First-principles data

Formula & Symmetry & Theory & Remark & Result & experiment \\
\hline
Al₂TeO₆ & Pnma, No. 62 & r2SCAN, harmonic & - & min ω_opt(Γ) (r2SCAN, < 0 if imaginary) 139 1/cm; highest optical phonon frequency at the Gamma point calculated with r2SCAN without LO/TO splitting 843 1/cm; lowest cell-doubling phonon frequency (r2SCAN, negative if imaginary) 83 1/cm; r²SCAN minimum phonon frequency (negative if imaginary, otherwise set to 0) 0 1/cm; maximum phonon frequency (r2SCAN) 862 1/cm; avg. phonon freq. (DFT, r2SCAN) 476 1/cm & - \\
NaY11Zr3TcO24 & P1 & r2SCANh & the magnetic order is undecided & maximum local magnetic moment 3.02 μ_B; magnetic polarization J 0.10 T; energy by which FM order is favored over the best competing order 0.0 meV per magnetic atom & - \\
orthorhombic SnS & Pnma, No. 62 & r2SCAN+rVV10 & - & B0 33 GPa & bulk modulus 36.6 GPa (synchrotron powder XRD under pressure) \\
Mn4O4(HF)2(H5O2)(OH)4F5 & P-1 & r2SCAN+rVV10 & - & maximum local magnetic moment 2.42 μ_B; magnetic polarization J 0.00 T; energy by which FM order is favored over the best competing order -10 meV per magnetic atom & - \\